CdCo2Ge2 (space group C2/m)
functional: GGA-PBEsol
calculated Eg: 0.00 eV

Cs2Na2SeTe (space group P4mm)
functional: SCAN0
calculated Eg: 3.74 eV

PbSb2O6 (lead metaantimonate) (space group C2/m)
functional: GGA-PBEsol
remark: doubtful
calculated Eg: 0.99 eV
observed: PbSb2O6 (P-31m): optical gap = 3.54 eV (taking the edge as indirect, at an unstated temperature, by diffuse reflectance, on a powder)

CsF3Ge (space group R3c)
functional: evGW0@PBEsol
calculated Eg: 7.23 eV

Ru5PdSi4 (space group P4/mmm), on the lattice of Ru5GeSi4
functional: HSE
calculated Eg: 0.00 eV

BrCl4IRb2Th (space group Cm)
functional: r²SCAN
calculated Eg: 4.33 eV

Pd (space group Fm-3m), +1.5% biaxial strain in the (111) plane, other dimensions held
functional: HISS
calculated Eg: 0.00 eV
observed: unstrained Pd (Fm-3m): band gap = 0 eV (a metal, no gap)

In3Al4P4As3 (space group R3m)
functional: HSE
calculated Eg: 1.55 eV

Cd2O8Sn3 (space group C2/m)
functional: HSE
calculated Eg: 2.92 eV

Mg2Pt4Pd2B (space group I4/mmm)
functional: HSE
calculated Eg: 0.00 eV

Br5ClKV (space group Imm2)
functional: r2SCANh
calculated Eg: 1.25 eV

In4SnO8 (space group C2/m)
functional: HSE
calculated Eg: 2.74 eV

CdNaPSe4 (space group I-4), at the lattice parameters of NaCdPS4
functional: DSH
calculated Eg: 3.41 eV

F2H3 (space group P1), P = 6 GPa
functional: DD-r2SCANH
calculated Eg: 14.78 eV

Pb5SeTe4 (space group C2/m)
functional: revPBE0
calculated Eg: 1.74 eV

Li2MgRb2Se4Zn (space group C222)
functional: HSE
calculated Eg: 3.19 eV